| Formula | Symmetry | System | measured | Functional | Remark | Result |
|---|---|---|---|---|---|---|
| fcc palladium (001) surface | - | thickness t = 3.9 Å | Pd (fcc, Fm-3m): mean surface energy = 2.1 J/m² | PBE | doubtful: it includes the strain energy of another functional's geometry | surface energy per unit area 1.50 J/m² |
| Cu2ScZr | P4/mmm | - | - | PBE | doubtful: it includes the strain energy of another functional's geometry | formation energy -0.19 eV atom⁻¹ |
| rock-salt indium mononitride | - | - | InN (P63mc): volume = 15.39 Å³/atom (diffraction) | LAK | - | atomic volume 13.0 Å3/atom |
| C6Si5Sn | P3m1 | - | - | PBE | - | Hill-averaged shear modulus GH 155.5 GPa; Hill Young's modulus EH 367.1 GPa; elastic stiffness c11 417.9 GPa; elastic stiffness c12 94.91 GPa |